First-principles data

cubic BAs in F-43m; r2SCAN; volume: 13.7 Å³ per atom [measured: volume = 13.63 Å³/atom (diffraction)]
InGaN2 in Pmc21; HSE06; volume: 13.3 Å³ per atom
hexagonal rhenium diboride in P6₃/mmc, #194; r2SCAN; volume: 9.1 Å³ per atom [measured: volume = 9.08 Å³/atom (diffraction)]
Ta₂InSe₄ in Imm2, #44; r²SCAN+rVV10; volume: 24.4 Å³ per atom
Fe₂MnGe₃ in Cmmm, #65; r2SCAN; volume: 14.7 Å³ per atom
TiMn2Al5 in P4/mmm; r2SCAN; volume: 14.9 Å³ per atom
PNF2 in Cmc21; r²SCAN+rVV10; volume: 13.2 Å³ per atom [measured: volume = 14.20 Å³/atom (diffraction)]
Pd₆Te in R3̄m, #166; r2SCAN; volume: 15.9 Å³ per atom